Within HISS, the ScRhCuAl(110) surface in #216 (8.7 Å film) is found to have a density of states within about 0.2 eV of the Fermi level of 0.420 states/eV per atom. Within WC, the BaAuBiSe$_3$(010) surface in #11 (4.2 Å film) (remark: doubtful: the cells may differ in a second way, such as a distortion that only some of them made, so their differences needn't come from the stated change) is found to have an ionization energy of 4.58 eV. Within WC, Cu at the Co position in CoNiSi$_4$ in #59 (1 in 4) is found to have a density of states within about 0.4 eV of the Fermi level of 0.206 states/eV per atom. lutetium phosphate (LuPO$_4$) in #125 was studied in HSE06+BSE (remark: doubtful), where its binding energy of the lowest direct exciton equals 1.409 eV, its energy of the lowest bright exciton equals 5.375 eV and its refractive index at 589 nm with excitons equals 1.883. When LuPO4 (I41/amd) is measured, the refractive index is 1.675 (at 589 nm, in the basal plane). the K$_2$CuNbS$_4$(100) surface in #70 (6.9 Å film) was studied in SG4 (remark: doubtful: it includes the strain energy of another functional's geometry), where its surface energy equals 1.03 J/m2. the Zr$_2$TiZn$_3$(101) surface in #123 (9.2 Å film) was studied in PBEsol, where its calculated band gap equals 0.00 eV. Within HSE06+D3(BJ), a freestanding sheet of ZrSHBr in #160 (2 layers) is found to have a calculated smallest direct gap of 1.428 eV. Within PBEsol, the Ba$_2$GaSn$_6$(110) surface in #225 (10.8 Å film) (remark: doubtful: the cell's symmetry or starting geometry may have kept it from a lower structure) is found to have a surface energy of 0.47 J/m2. NbNiAs in #62 was studied in r2SCAN, where its calculated band gap equals 0.00 eV. Within vdW-DF, the BaLaNO(11$\bar{2}$0) surface in #160 (11.3 Å film) (remark: doubtful: it includes the strain energy of another functional's geometry) is found to have a surface energy of 1.04 J/m2. Within vdW-DF3-opt1, Ta$_4$Re$_3$Ir in #47 is found to have a density of states within about 0.4 eV of the Fermi level of 0.641 states/eV per atom. Within HISS, VCo2Si3 in R3m is found to have a calculated band gap of 0.00 eV. A neutral vacant Mn site in CaMg$_2$MnSe$_4$ in #69 (32-atom cell) was studied in PBEsol+U, where its net spin moment of the cell equals 3 μB and its largest spin moment on one atom equals 4.544 μB. Fe$_3$Pt in #223 was studied in BLYP, where its density of states within about 0.4 eV of the Fermi level equals 0.799 states/eV per atom, its spin polarisation near the Fermi level equals -59.33 % and its largest spin moment on one atom equals 2.774 μB. In experiments on Fe3Pt (Pm-3m), the ordered moment is 2.7 μB (for Fe). Within LDA, a (110) film of MgYAuAg (about 7 Å thick, with Cu for the outermost Ag) is found to have a density of states within about 0.2 eV of the Fermi level of 0.549 states/eV per atom. Within HSE06, Sc$_2$AsTe in #194 is found to have a density of states within about 0.4 eV of the Fermi level of 0.392 states/eV per atom. Within PBEsol, the Zr$_6$N$_5$(110) surface in #12 (9.3 Å film) is found to have a work function of 3.35 eV. A (001)-oriented slab of Y$_2$CoAl$_4$Ge$_2$ (about 10 Å thick (on the ordered crystal's own axes)) was studied in PBEsol, where its calculated band gap equals 0.00 eV. Within PET-MAD-S 1.6 (machine-learned potential), the (100) surface of Ge11C in C2 (12.2 Å film) is found to have a surface energy of 0.74 J/m2. Within r2SCAN, neutral H in an interstitial position in Mn$_6$N in #12 (28-atom cell) is found to have a largest shift of a host atom of 0.083 Å. A sheet of Li2UBr6 in P-31c (2 layers) was studied in r2SCAN+D3(BJ) (remark: not the ground state), where its ionization energy equals 6.26 eV. Within HSE06+D3(BJ), Ta2Se in P4/nmm is found to have a density of states within about 0.4 eV of the Fermi level of 0.400 states/eV per atom. Within PBEsol, the B$_2$PSb(11$\bar{2}$0) surface in #160 (6.9 Å film) is found to have an electron affinity of 4.79 eV. Within RS-DDH, InYAl$_2$N$_4$ in #156 (under +3% of biaxial strain in the (0001) plane (on the ordered crystal's own axes)) is found to have a calculated widest gap near the Fermi level of 2.482 eV and a calculated gap between filled and empty levels of 2.482 eV.